DFT results

| Formula | Space group | Case | experimental value | Functional | Remark | Result |
|---|---|---|---|---|---|---|
| CoNi3B2 | Fmm2 | +1.5% biaxial strain in the (001) plane | - | SevenNet-l3i5 (machine-learned potential) | - | energy difference ΔE with respect to the unstrained lattice 5.194 meV/atom; mean biaxial stress (tension positive) 6.199 GPa |
| CrTaO₄ | I4₁md, #109 | under biaxial strain of +2.4% in the (110) plane | - | CHGNet 0.3.0 (machine-learned potential) | - | volume 11.5 Å³/atom |
| Sc₂GaAlO₆ | P6̄m2, #187 | -1.5% axial strain in the [11̄00] direction | - | PBEsol | - | directionally averaged hole effective mass (harmonic mean) 1.156 m_e; energy difference ΔE with respect to the unstrained lattice 1.661 meV/atom; tension-positive uniaxial stress -3.290 GPa |
| 2H-WSSe | - | - | - | PBE+D3(BJ) | - | volume 18.6 Å³/atom |
| Sc₂Ge₂Te₅ | P3̄m1, #164 | under biaxial strain of -0.5% in the (112̄0) plane | - | rev-vdW-DF2 | doubtful | directionally averaged hole effective mass (harmonic mean) 0.927 m_e |
| SnCd2F6 | Cmcm | - | - | PBE | - | electron effective mass m* 1.51 m_e |
| Ca2ZrSnO6 | I4/m | - | - | r²SCAN | - | volume 12.9 Å³/atom |
| SnGe₂SiO₈ | Imm2, #44 | at 12 GPa | - | PBEsol | - | electron effective mass m* 0.29 m_e |
| In₂Sb₂S₃Te₂Se | - | nanosheet, in the unit cell of Bi₂Sb₂S₃Te₂Se | - | AM05 | doubtful | ionization potential 4.91 eV |
| VSn3S8 | P2/m | +1.5% uniaxial strain along [100], other dimensions held | - | PBE+D3(BJ) | - | theoretical energy gap 0.00 eV |
| BPO4 | P3121 | at 15 GPa | - | PBE0 | - | theoretical minimum direct band gap 10.86 eV |
| NbCoSn | F-43m | -1.5% biaxial strain in the (001) plane | unstrained NbCoSn (F-43m): volume = 17.57 Å³/atom (diffraction) | PET-OMat-S+D3(BJ) (machine-learned potential) | - | volume 16.9 Å³/atom |
| WMoS₂Se₂ | Cm, #8 | +1.2% axial strain in the [001] direction | - | PBE | - | directionally averaged hole effective mass (harmonic mean) 0.720 m_e |
| BaPbSn₂O₆ | P4/mmm, #123 | +1% axial strain in the [001] direction | - | r²SCAN | - | energy difference ΔE with respect to the unstrained lattice 0.954 meV/atom; tension-positive uniaxial stress 2.421 GPa |
| L11 NiCu | R3̄m, #166 | under biaxial strain of +2% in the (0001) plane | - | TPSS | - | average v_F 3.458 10⁵ m/s; maximum local spin moment 0.158 μB |
| Ba₂ScNbO₆ | Amm2, #38 | - | - | PBEsol | - | theoretical minimum direct band gap 1.492 eV |
| WTe₂ | - | nanosheet | - | HSE06 | - | theoretical energy gap 0.00 eV |
| Mn₃SnN | R3̄m, #166 | at 12 GPa | Mn3SnN (perovskite, Pm-3m) at ambient pressure: saturation moment per atom = 0.396 μB (ferromagnetic, per Mn atom) | LDA | - | net spin moment 0.00 Bohr magnetons per atom |
| GaAlNAs | P3m1 | -2% biaxial strain in the (0001) plane | - | r²SCAN | - | volume 16.0 Å³/atom |
| TiHf₂O₆ | C222, #21 | shear strain of +1.2% between the [100] and [010] directions | - | HSEsol | doubtful: it includes the strain energy of another functional's geometry | energy difference ΔE with respect to the unstrained lattice 0.192 meV/atom |
| Sn₅SeTe₄ | R3̄m, #166 | under biaxial strain of -0.5% in the (0001) plane | - | MACE-MPA-0 (machine-learned potential) | - | volume 31.5 Å³/atom |
| In₄P₃As | Cm, #8 | - | - | r²SCAN | - | theoretical minimum direct band gap 0.807 eV |
| Ge₅SiN₈ | I4̄, #82 | under biaxial strain of -1.2% in the (001) plane | - | PET-MAD-S 1.6 (machine-learned potential) | - | volume 10.8 Å³/atom |
| TiV₂NbO₈ | Cmmm, #65 | under biaxial strain of -1% in the (001) plane | - | PBEsol | - | net spin moment 0.25 Bohr magnetons per atom |
| NaLi₇O₄ | Cm, #8 | under biaxial strain of -0.5% in the (010) plane | - | PBE | - | electron effective mass m* 0.67 m_e |
| Co₂Al | P3̄m1, #164 | - | - | vdW-DF | - | density of states N(E) averaged over approximately E_F ± 0.2 eV 1.066 states/eV per atom; spin polarization near the Fermi level -52.31 %; maximum local spin moment 1.692 μB |
| CoNiSi₂ | Pmc2₁, #26 | at 3 GPa | - | GFN1-xTB (tight binding) | - | volume 12.7 Å³/atom |
| Mg2Zn3O5 | Imm2 | -1.5% biaxial strain in the (001) plane | - | r²SCAN+D3(BJ) | - | electron effective mass m* 0.28 m_e |
| Ni₅Pd₃ | I4/mmm, #139 | - | - | MEAM (force field) | - | elastic modulus C44 100.0 GPa |
| BiSb₅Se₉ | - | nanosheet, uniaxial ΔL/L_0 = +1.6% along the in-plane direction orthogonal to a shortest lattice vector | - | LAK | - | ionization potential 5.54 eV |
| MoS2 | - | sheet, +3% uniaxial strain along a shortest lattice vector, other dimensions held | - | PBEsol | - | frequency of the lowest Γ-point optical mode (negative values denote imaginary frequencies) 278.9 cm⁻¹ |
| alpha-AlF₃ | - | shear strain of +0.75% between the [11̄00] and [112̄0] directions | - | PBEsol | - | average nearest-neighbor distance ⟨d_NN⟩ 1.807 Å; minimum distance from Al to its nearest neighbors 1.805 Å; maximum first-shell bond length around aluminum 1.811 Å |